DFT results

With r2SCAN+rVV10, we obtain for Mo3I8 (P-3m1) a barrier to sliding of 2.69 meV/Å² and a barrier to sliding, at the harder gap if there are two of 2.69 meV/Å².

With a hydrogen-like model (on r2SCAN+rVV10's band mass), we obtain for interstitial H in TiS2 (R-3m) (remark: a hydrogen-like estimate) a defect's deepest level, from the nearer band edge of 0.00 eV and a defect's donor level, below the conduction-band bottom of 0.00 eV.

Calculations on Sr3V2O8 (R-3m) with DD-RSH-CAM yield a calculated band gap by DD-RSH-CAM of 7.12 eV. In experiments on it, the band gap is 3.45 eV (powder, 295 K, UV-visible diffuse reflectance).

With r2SCAN+rVV10, we obtain for BaMg2Ga2N4 (Cm) a magnetic moment of 0.00 μB/atom.

Calculations on a (122)-oriented Cd4Te3Se surface (Pmm2) with r2SCAN+rVV10 yield a surface energy of 0.39 J/m2.

With r2SCAN meta-GGA, we obtain for YTiSbO6 (P312) a bulk modulus of 162 GPa.

Calculations on Sn3Te4 (C2/m) with r2SCAN meta-GGA yield a magnetic moment of 0.00 μB/atom.

With r2SCAN meta-GGA, we obtain for a (201)-oriented Er2MgCu2 surface (P4/mbm) an adsorption energy of H2O by r2SCAN of -0.96 eV, an adsorption energy of NH3 by r2SCAN of -1.09 eV and an adsorption energy of H2O less that of NH3 by r2SCAN of 0.13 eV.

Calculations on YAlC (Cmcm) with r2SCAN meta-GGA yield a volume of 16.4 Å³/atom.

Calculations on disilver trioxide (Ag2O3) (Fdd2) with the study of doping limits (r2SCAN, against HSE06's band edges) yield a n-type doping limit below the conduction-band bottom of -1.314 eV and a p-type doping limit above the valence-band top of 0.69 eV.

Calculations on germanium(IV) sulfide (GeS2) (I-42d) with HSE06 hybrid DFT yield a calculated band gap of 3.79 eV. As measured, GeS2 (amorphous) has an optical gap of 3.2 eV (298 K, approximate).

With r2SCAN meta-GGA, we obtain for EuRhIn (Pnma) a magnetic moment of 2.32 μB/atom. Experiment gives it a net moment of 2.23 μB/atom (give or take 0.1, in a field of 5.5 T, at 4 K, from the magnetisation).

With r2SCAN+rVV10, we obtain for ZnInAlS4 (I-4) a magnetic moment of 0.00 μB/atom.

Calculations on Gd2CoGa4Ge2 (I4/mmm) with r2SCAN meta-GGA yield a formation energy of -0.57 eV/atom.

Calculations on MgAlAsTe (R3m) with HSE06 hybrid DFT yield a calculated least direct gap of 1.77 eV and a calculated band gap with spin-orbit coupling of 1.50 eV.

With r2SCAN meta-GGA, we obtain for a (11-22)-oriented YRh5 surface (P6/mmm) a surface energy of 2.04 J/m2.

With HSE06 hybrid DFT, we obtain for Na2ZnO2 (P21/c) a calculated band gap of 3.09 eV.

With r2SCAN+rVV10, we obtain for NbV5C3 (C2/m) a density of 6.13 g/cm³, an energy above competing phases of 110 meV/atom, a cohesive energy of 6.54 eV/atom and a states at Fermi level of 0.64 per eV per atom.

Calculations on a (10-10)-oriented SrCoOSe surface (P63mc) with r2SCAN+rVV10 yield a surface energy of 0.76 J/m2.

Calculations on the (010) surface of LaTe3 (Cmcm) with r2SCAN+rVV10 yield a work function of 5.22 eV. Measurements on LaTe3 (Cmcm) find a work function of 4.7 eV (film, 20 nm, (010) face, Kelvin probe force microscopy immediately after exfoliation).

With rev-vdW-DF2, we obtain for PtSe4 (P21/c) a formation energy of -0.17 eV/atom.

Calculations on Tb3GaO6 (Cmc21) with HSE06 hybrid DFT (remark: 4f moments left out) yield a magnetic moment of 0.00 μB/atom.

With spin-polarised G0W0@r2SCAN (with PBEsol+U's spin-orbit coupling added), we obtain for Sr2CeMnO6 (P21/c) (start: r²SCAN) a band gap by G0W0 from r2SCAN with spin-orbit coupling of 3.69 eV, a splitting of the conduction edge between the spins by G0W0 from r2SCAN with spin-orbit coupling of 0.00 eV and a margin from the conduction edge up to the lowest empty d level by G0W0 from r2SCAN with spin-orbit coupling of 0.00 eV.

Calculations on copper in an interstitial position (Cu_{i}) in trigonal tellurium (P3121) with the study of a defect (r2SCAN+rVV10, against HSE06's band edges) yield a defect's formation energy in mid-gap, under the growth that favours it of 0.85 eV and an interstitial's formation energy in mid-gap, from its element of 0.71 eV.